First-principles data

tetragonal germanium dioxide / r²SCAN / computed bandgap: 2.40 eV; vs experiment: optical gap = 5.35 eV (rutile, direct-allowed transition)
CeCuSn (P63mc) / r²SCAN / average DOS within approximately ±0.2 eV of the Fermi level: 1.531 states/eV per atom / spin polarization P close to the Fermi level: 95.80 % / max. atomic spin moment ms: 0.868 Bohr magnetons
Mo4Se7Te (Pm), +4.5% biaxial strain in the (001) plane, other dimensions held / LDA / computed bandgap: 0.32 eV
SeTeZn2 (P3m1), (10-10) in-plane biaxial strain of -2% / GGA-PBE / effective mass of electrons: 0.09 m0
Al2AsInP2 (P3m1) / LDA / elastic constant C13: 41.80 GPa / elastic constant C33: 152.8 GPa / elastic constant C44: 34.79 GPa / isotropic Poisson ratio (VRH): 0.277 / theoretical Vickers hardness (Hv, empirical model): 6.085 GPa / isotropic aggregate VP: 5.874 km s⁻¹
scandium tantalate (P-4m2), at 1.5 GPa / LDA / mean atomic volume: 10.1 Å³/atom
VReS4, sheet / GGA-PBEsol / hole effective mass mh* harmonically averaged over directions: 2.018 m0
lanthanum antimonide (La2Sb) (I4/mmm) / GGA-PBEsol / a: 4.566 Å / c-axis length: 18.03 Å / crystallographic density Dx: 7.062 g/cm^3 / mean nearest-neighbour (NN) spacing: 3.276 Å; vs experiment: a = 4.629, c = 18.098 Å (diffraction), density = 6.87 g/cm³ (298 K, X-ray density)
S3Se5Sn2W2 (P3m1) / PBE+D3(BJ) / crystallographic density Dx: 7.184 g/cm^3 / mean nearest-neighbour (NN) spacing: 2.590 Å / a: 3.429 Å / c-axis length: 24.88 Å / mean distance d_avg of the 6 nearest atoms from the Sn site: 2.671 Å
Br8Cl2Sr5 (P4/n) / GGA-PBEsol / bulk modulus K: 29 GPa
lanthanum lutetium aluminum oxide (La2LuAlO6) (R-3) / LDA (remark: doubtful) / effective mass of electrons: 2.70 m0
indium aluminum magnesium oxide (InAlMgO4) (R3m) / SCAN / hole effective mass mh* harmonically averaged over directions: 2.547 m0
wurtzite InSb (P63mc), +1.5% shear strain between [1-100] and [11-20] / LDA / strain energy: 0.429 meV/atom / σ_shear: 0.304 GPa
CdS3SeZn3 (R3m), -1.5% axial strain in the [0001] direction / GGA-PBEsol / a: 7.886 Å / c-axis length: 9.429 Å / crystallographic density Dx: 4.745 g/cm^3 / mean nearest-neighbour (NN) spacing: 2.368 Å / minimum first-shell distance around S: 2.336 Å / longest center-to-vertex distance in the S coordination polyhedron: 2.499 Å
GeHfO4 (F-43m) / r2SCAN+D3(BJ)-ATM / mean atomic volume: 25.1 Å³/atom; vs experiment: GeHfO4 (I41/a): volume = 10.34 Å³/atom (diffraction)
titanium carbide (Ti8C5) (R-3m), at 8 GPa / GGA-PBE / (V − V0)/V0: -4.255 %
cubic cadmium fluoride / GGA-PBEsol / crystallographic density Dx: 6.358 g/cm^3 / mean nearest-neighbour (NN) spacing: 2.337 Å / a: 5.396 Å / mean distance d_avg of the 8 nearest atoms from the Cd site: 2.337 Å; vs experiment: density = 6.39 g/cm³, a = 5.39 Å (cF12)
TaSiC2 (P3m1) / r²SCAN / average DOS within approximately ±0.4 eV of the Fermi level: 0.289 states/eV per atom
Ni3Sn4 (C2/m), +1% biaxial strain in the (001) plane / AM05 / computed bandgap: 0.00 eV; vs experiment: unstrained Ni3Sn4 (C2/m): band gap = 0 eV (metallic, no gap)
silver metasilicate (Pmmn) / r²SCAN (remark: without LO-TO splitting) / highest optical phonon frequency at Γ: 1098 cm^-1
sodium cadmium phosphide (NaCdP) (P63mc) / PBE+D3(BJ) / enthalpy of formation: -0.24 eV/atom
AlAsCuI, 2D sheet / GGA-PBE (remark: doubtful) / work function Φ: 4.16 eV
niobium sulfide (Nb2S5) (I4/mmm) / GGA-PBEsol / enthalpy of formation: -0.50 eV/atom
intermetallic Sn3Al (P4/mmm) / GGA-PBE / mean atomic volume: 25.2 Å³/atom